r2SCAN meta-GGA run on SiC (C2/m, No. 12), -2.4% uniaxial strain along [100] finished: atomic volume = 10.6 A^3/atom [experiment: unstrained SiC (R3m): volume 10.36 Å³/atom (diffraction)]
DFT (PBEsol) run on Ta₂GeP (Pc, No. 7) finished: average DOS within approximately ±0.4 eV of the Fermi level = 0.568 states/eV per atom, arithmetic mean of the Voigt and Reuss shear moduli = 95.97 GPa, VRH Young's modulus = 247.2 GPa, maximum phonon frequency at Γ (simulation cell) = 377.0 cm^-1, isotropic Poisson ratio (VRH) = 0.288, isotropic aggregate VP = 5.225 km/s
DFT-LDA run on MgCs₂H₄ (I4/mmm, No. 139), -1.6% uniaxial strain along [100] finished: atomic volume = 17.5 A^3/atom [experiment: unstrained MgCs2H4 (Pnma): volume 23.59 Å³/atom (diffraction)]
DFT-LDA run on Ir₂HfSc₂ (P3̄m1, No. 164) finished: atomic volume = 18.7 A^3/atom
r2SCAN meta-GGA run on AlRu₃NbTi (Amm2, No. 38) finished: a-axis length = 3.097 Å, unit-cell parameter b = 4.328 Å, c lattice constant = 13.00 Å, calculated density = 8.975 g/cm³, average nearest-neighbor distance = 2.631 Å
DFT-LDA run on SnZnSb₂ (I4̄2d, No. 122), +2.4% biaxial strain in the (001) plane finished: lowest optical-branch frequency at the BZ center (negative for an imaginary mode) = 49.25 cm^-1
r2SCAN+D3(BJ) run on ZnCuO2 (P4/mmm) finished: calculated density = 7.157 g/cm³, average nearest-neighbor distance = 2.100 Å, average distance d_avg from Zn to the 6 nearest atoms = 2.106 Å, average distance d_avg from Cu to the 6 nearest atoms = 2.106 Å
DFT (PBEsol) run on AlZnSr₂ (R3m, No. 160) finished: atomic volume = 34.4 A^3/atom
HSE06 hybrid DFT run on Hf2ZrRh (P4/mmm), +1.6% uniaxial strain along [110] finished: atomic volume = 20.0 A^3/atom
HSE06 hybrid DFT run on MnK₂Cl₄Br₂ (I4/mmm, No. 139), +2.4% biaxial strain in the (001) plane finished: atomic volume = 29.0 A^3/atom
LDA (VWN) run on TaPd5 (P2/m) finished: average DOS within approximately ±0.4 eV of the Fermi level = 0.543 states/eV per atom
HSE06 hybrid DFT run on ZnCaLi₂Rb₂Se₄ (C222, No. 21), +3.38% shear strain between [010] and [001] finished: calculated minimum direct band gap = 3.312 eV
DFT (PBEsol) run on Au₂SiS₃ (Cc, No. 9) finished: directional harmonic mean hole mass ⟨1/mh*⟩⁻¹ = 0.572 mₑ, arithmetic mean of the Voigt and Reuss shear moduli = 13.46 GPa, VRH Young's modulus = 32.93 GPa, isotropic Poisson ratio (VRH) = 0.223, isotropic aggregate VP = 2.342 km/s, isotropic aggregate VS = 1.398 km/s
PET-OMat-S (machine-learned potential) run on Ti4CN2 (I4/mmm) (remark: without LO-TO splitting) finished: highest phonon wavenumber at q = 0 (without LO–TO splitting) = 731 cm^-1
MACE-MPA-0 (machine-learned potential) run on CaAg2 (Imma) finished: lowest optical-branch frequency at the BZ center (negative for an imaginary mode) = 48.38 cm^-1
HSEsol run on Zn5Se4Te (I-4m2) finished: calculated band gap = 2.02 eV
DFT (PBEsol) run on SnPtS (Pca2₁, No. 29) finished: atomic volume = 19.0 A^3/atom
HSE06 hybrid DFT run on FeBa₂O₂F₂ (I4/mmm, No. 139), on the lattice of Sr2FeO2F2 finished: total magnetic moment per atom = 0.57 μB per atom
PBEsol on HSE06 bands + spin-orbit coupling run on ordered Mg₀.₇₅Zn₀.₂₅O (P6̄m2, No. 187), -0.75% biaxial strain in the (0001) plane finished: electron mobility (directional average, 300 K) = 198.4 cm² V⁻¹ s⁻¹, average electron mobility in the strained plane at 300 K = 210.6 cm² V⁻¹ s⁻¹, electron mobility μ⊥ (perpendicular to the strained plane, T = 300 K) = 174.2 cm² V⁻¹ s⁻¹
DFT (PBEsol) run on ordered Ba₀.₂₅Sr₀.₇₅GaSi (P6̄m2, No. 187) finished: B0 = 57 GPa
AM05 run on CaC2-type BaO₂ finished: electron effective mass m* = 0.55 mₑ
evGW@r2SCAN run on TlLaSTe (R3m, No. 160) finished: calculated band gap = 3.06 eV
DFT (PBEsol) run on PtFe2Ni (R-3m) finished: formation enthalpy = 0.02 eV per atom
DFT (PBEsol) run on MoV₆ (R3̄, No. 148), -1.5% biaxial strain in the (0001) plane (remark: without LO-TO splitting) finished: highest phonon wavenumber at q = 0 (without LO–TO splitting) = 265 cm^-1
DFT (PBEsol) run on ordered Sr₀.₅Ca₀.₅PdSi (P4mm, No. 99) finished: average DOS within approximately ±0.2 eV of the Fermi level = 0.608 states/eV per atom, arithmetic mean of the Voigt and Reuss shear moduli = 32.37 GPa, VRH Young's modulus = 82.10 GPa, elastic tensor component C11 = 118.5 GPa, elastic tensor component C12 = 25.78 GPa, elastic tensor component C13 = 42.37 GPa
BEEF-vdW run on ZrAl₂N₂ (C2/m, No. 12) finished: average DOS within approximately ±0.4 eV of the Fermi level = 0.273 states/eV per atom
HSE06 hybrid DFT run on Zn₂CdSTe₂ (I4̄m2, No. 119), -3% uniaxial strain along [001] finished: atomic volume = 27.4 A^3/atom
DFT (PBEsol) run on Al₂ScN₃ (I4̄m2, No. 119) finished: electron effective mass m* = 0.45 mₑ
HSE06 hybrid DFT run on TaW₃Se₄Te₄ (Pmm2, No. 25) finished: calculated band gap = 0.00 eV
PET-MAD-S 1.6 (machine-learned potential) run on BaAs₃ (P2₁/c, No. 14) finished: maximum phonon frequency at Γ (simulation cell) = 249.7 cm^-1
DFT-LDA run on W₅Al₂ (R3̄m, No. 166) finished: atomic volume = 15.1 A^3/atom
MACE-MPA-0 (machine-learned potential) run on PtSb₂ (Fm3̄m, No. 225) finished: formation enthalpy = -0.27 eV per atom [experiment: PtSb2 (Pa-3): formation enthalpy -159.6 kJ/mol (powder, high-temperature direct synthesis calorimetry)]